hcp Ba, (0001) facet, d$_{slab}$ = 14.2 Å by MS-PBEl -> electron work function 2.22 eV [measured: Ba (Im-3m): work function = 2.5 eV (approximate value, photoelectric)]
CdCa$_2$O$_3$ (Immm, no. 71) by SevenNet-l3i5+D3(BJ) (machine-learned potential) -> Hill-averaged shear modulus G$_H$ 59.98 GPa, Hill-averaged Young's modulus 153.3 GPa, ν$_{VRH}$ 0.278, polycrystalline P-wave velocity 6.302 km/s, polycrystalline shear wave velocity 3.495 km/s, Debye temperature derived from elastic moduli 486.1 K
Cr$_6$N$_2$AsP (I$\bar{4}$2m, no. 121) by r2SCAN meta-GGA (remark: doubtful) -> ΔE$_f$ -0.30 eV per atom
GaAl$_3$Au$_2$Ti$_2$ (Fmmm, no. 69) by PET-MAD-S 1.6 (machine-learned potential) -> bulk modulus K 115 GPa
Pd$_2$LaGeSb (P4/nmm, no. 129), (110) facet, d$_{slab}$ = 4.5 Å by r2SCAN meta-GGA -> theoretical electronic band gap 0.00 eV
NiCuSrF$_6$ (C2, no. 5) by r2SCAN+rVV10 -> average volume per atom 13.7 Å³ per atom
W2Mo (C2/m), Ta substituting for W (next to 6 Mo and 2 W), 1 in 16 by vdW-DF-C09 -> DOS near E$_F$ (about ±0.4 eV) 0.499 states/eV per atom
wurtzite LiBr, (10$\bar{1}$0) facet, d$_{slab}$ = 10.7 Å by HSE06 hybrid DFT -> theoretical electronic band gap 6.04 eV [measured: bulk LiBr (Fm-3m): band gap = 7.6 eV]
YFeF6 (Fm-3m), (001) surface, 8.2 Å film by DFT (PBEsol) -> theoretical electronic band gap 1.21 eV
Cu2HgSiSe4 (Pmn21) by HSEsol -> theoretical maximum gap around the Fermi energy 0.976 eV, theoretical energy of the lowest unoccupied state relative to the highest occupied state 0.976 eV
Ga$_4$In$_3$Ge$_2$ (P$\bar{6}$2m, no. 189), (10$\bar{1}$0) facet, d$_{slab}$ = 12.5 Å by DFT (PBEsol) -> DOS near E$_F$ (about ±0.2 eV) 0.420 states/eV per atom
Pd8Au3, (100) film, about 8 Å thick ({510} on the underlying cubic axes), with Pt for the outermost Pd by DFT (PBEsol) -> mean NN distance 2.701 angstrom, thickness between the outermost atoms 7.650 angstrom, nearest-neighbor distance between a substituted site and the rest of the film 2.619 angstrom
SnSrS$_2$ (Cm, no. 8), (010) facet, d$_{slab}$ = 8.8 Å by DFT (PBEsol) -> ionization potential (IP) 3.67 eV
low-pressure Mg$_3$BN$_3$, manganese-for-boron substitution ($\mathrm{Mn_{B}}$), 1/6 substitution by HSE06 hybrid DFT -> theoretical maximum gap around the Fermi energy 1.591 eV, theoretical energy of the lowest unoccupied state relative to the highest occupied state 1.591 eV, net magnetic moment of the simulation cell (spin only) 4 Bohr magnetons, maximum local spin moment 3.309 Bohr magnetons
Zn$_2$Cd$_3$S$_2$Te$_3$ (R3m, no. 160), (11$\bar{2}$0) facet, d$_{slab}$ = 4.3 Å by GAM -> electron affinity 3.36 eV
NbTiO$_4$ (Pmma, no. 51), (100) facet, d$_{slab}$ = 5.8 Å by r2SCAN meta-GGA -> mean NN distance 1.858 angstrom, vertical distance between the film's topmost and bottommost nuclei 4.796 angstrom, min. internuclear distance 1.810 angstrom
Pt$_3$VS$_2$Se$_6$, rhodium-for-platinum substitution ($\mathrm{Rh_{Pt}}$) (site 3 of 3) in a sheet, 11.1% Rh substitution by DFT (PBEsol) -> net magnetic moment of the simulation cell (spin only) 2 Bohr magnetons, maximum local spin moment 0.853 Bohr magnetons
LaZnSi (P63/mmc), neutral La vacancy (site 2 of 2), 36-atom cell, from the pure elements by DFT (PBEsol) -> E$_{form}$ 4.15 eV
MgPbS2 (R-3m), (11-20) surface, 3.9 Å film by r2SCAN meta-GGA -> γ$_{surf}$ 0.27 J m⁻²
La$_2$Cu$_2$GeSn (P$\bar{6}$m2, no. 187), (11$\bar{2}$0) facet, d$_{slab}$ = 8.8 Å by r2SCAN+SOC -> electron work function 3.49 eV
ZnNaK$_2$F$_6$, (110) slab, thickness ≈ 9 Å by DFT (PBEsol) -> DOS near E$_F$ (about ±0.2 eV) 0.791 states/eV per atom
BiLuSr$_2$O$_6$ (P2$_1$/c, no. 14), (010) facet, d$_{slab}$ = 5.9 Å by optB88-vdW -> electron affinity 3.62 eV
CdGeAsP (I212121) by MACE-MPA-0 (machine-learned potential) -> ΔE$_{mix}$ vs. I$\bar{4}$2d CdGeP$_2$ and I$\bar{4}$2d CdGeAs$_2$ 5.653 meV per atom
GaPdO$_2$ (P6$_3$/mmc, no. 194), neutral interstitial hydrogen ($\mathrm{H_{i}}$), 32-site supercell by r2SCAN meta-GGA -> DOS near E$_F$ (about ±0.4 eV) 0.152 states/eV per atom
Cu$_2$Ni$_3$Co, (0001) slab, approximately 12 Å thick, with Pt on the outermost Ni sites by DFT (PBEsol) -> theoretical electronic band gap 0.00 eV
orthorhombic PtSi (Pnma), Fe substituting for Pt, 1 in 16 by DFT-LDA -> DOS near E$_F$ (about ±0.4 eV) 0.264 states/eV per atom
GaAl4As2Sb3 (Cm), (010) surface, 8.4 Å film by HISS+SOC -> theoretical minimum vertical band gap 1.653 eV
BiCaKI$_6$ (P312, no. 149), (11$\bar{2}$0) facet, d$_{slab}$ = 15.8 Å by HSE06 hybrid DFT -> ionization potential (IP) 6.86 eV
CuC$_3$NH$_4$I (P$\bar{1}$, no. 2), nanosheet, N = 2 layers by rVV10 -> theoretical minimum vertical band gap 1.062 eV
ZnCd$_3$STe$_3$ (Amm2, no. 38), neutral vacant tellurium site ($\mathrm{Va_{Te}}$) (next to 4 Cd), 32-site supercell, all Δμ = 0 relative to the elemental phases by BLYP (remark: doubtful: it includes the strain energy of another functional's geometry) -> E$_{form}$ 0.77 eV
AlZn$_2$La$_3$ (P4/mmm, no. 123), (110) facet, d$_{slab}$ = 10.4 Å by DFT (PBEsol) -> theoretical electronic band gap 0.00 eV
LuYSrF$_8$ (C2, no. 5) by PET-MAD-S 1.6 (machine-learned potential) -> bulk modulus K 92 GPa